First-principles data

When wurtzite lithium chloride is calculated with DFT-PBE (remark: without LO-TO splitting), the highest Γ-point phonon frequency is 357 1/cm. As measured, LiCl (Fm-3m) has a highest zone-centre phonon of 201 cm⁻¹ (film, far-infrared transmission).

We ran DFT (LDA) on lithium thiogallate (LiGaS<sub>2</sub>) (P3m1, No. 156) (remark: without LO-TO splitting) and found that its highest Γ-point phonon frequency is 496 1/cm.

We ran PET-MAD-S 1.6 (machine-learned potential) on ordered WGe<sub>0.5</sub>Si<sub>1.5</sub> (Cm, No. 8) (remark: without LO-TO splitting) and found that its highest Γ-point phonon frequency is 423 1/cm.

We ran PET-OMAD-S (machine-learned potential) on ordered YSc<sub>0.5</sub>Al<sub>0.5</sub>N<sub>2</sub> (P2/m, No. 10) (remark: without LO-TO splitting) and found that its highest Γ-point phonon frequency is 646 1/cm.